DFT results

Task: estimate the r2SCAN meta-GGA result for the (101) SrRu2Ge2 surface (I4/mmm) (Ge termination above Ru).
Answer: perpendicular relaxation of the outermost germanium atoms away from the slab's central plane -0.01 Å

Task: estimate the r²SCAN with HSE06 band edges result for S on O's site in HfZrO4 (P21) (site 2a at 0.43 0.14 0.37) (remark: further charges may be stable).
Answer: transition level ε(+2/+4) measured from the VBM 1.33 eV, transition level ε(+2/+4) measured down from the CBM 4.38 eV, transition level ε(0/+2) measured from the VBM 1.83 eV and transition level ε(0/+2) measured down from the CBM 3.87 eV

Task: estimate the r2SCAN meta-GGA result for the (100) FeSi-type PdGa surface (PdGa termination above PdGa).
Answer: vacuum work function 4.46 eV

Q: What does r2SCAN meta-GGA give for the (0001) Na3As surface (P63/mmc) (Na termination above NaAs)?
A: The direction-averaged surface stress (tensile positive) is 0.6 N/m.

Q: What does r2SCAN meta-GGA give for the (010) Ca4ZnGa3 surface (Pmm2) (Ca2ZnGa termination above Ca2Ga2)?
A: The vacuum work function is 3.13 eV.

Task: estimate the r²SCAN with HSE06 band edges result for a Si-on-Ga substitution in RbGaCr2O8 (C2/m) (host decomposition products as atomic reservoirs) (remark: further charges may be stable).
Answer: defect formation energy with E_F halfway between the VBM and CBM 0.77 eV

Q: What does DD-RSH-CAM give for a Sb-on-Sn substitution in Mg2Sn2As3P (C2)?
A: The transition level ε(0/+1) measured from the VBM is 1.49 eV and the transition level ε(0/+1) measured down from the CBM is 0.16 eV.

Task: estimate the r²SCAN+rVV10 with HSE06 band edges result for a Se-on-As substitution in CaAl2Si2-type BaMg2As2.
Answer: transition level ε(0/+1) measured from the VBM 1.64 eV and transition level ε(0/+1) measured down from the CBM 0.03 eV

Q: What does r²SCAN with HSE06 band edges give for Fe at an interstitial site in MgO (remark: further charges may be stable)?
A: The transition level ε(+2/+3) measured from the VBM is 1.36 eV, the transition level ε(+2/+3) measured down from the CBM is 5.18 eV, the transition level ε(+1/+2) measured from the VBM is 3.47 eV, the transition level ε(+1/+2) measured down from the CBM is 3.07 eV, the transition level ε(0/+1) measured from the VBM is 5.32 eV and the transition level ε(0/+1) measured down from the CBM is 1.23 eV.

Task: estimate the r2SCAN meta-GGA result for the (110) Hf3InB surface (Pm-3m) (a half-occupied layer of Hf termination above HfInB).
Answer: perpendicular relaxation of the outermost hafnium atoms away from the slab's central plane -0.39 Å

Experimentally, Mg3Sb2 (P-3m1) has a volume of 26.18 Å³/atom (diffraction).
Task: estimate the r²SCAN+rVV10 result for α-Mg3Sb2.
Answer: mean atomic volume 25.9 Å³/atom

Task: estimate the r²SCAN with HSE06 band edges result for interstitial O in Ba2Zr7O16 (R-3) (in the growth regime where the defect forms most readily) (remark: further charges may be stable).
Answer: defect formation energy with E_F halfway between the VBM and CBM 1.43 eV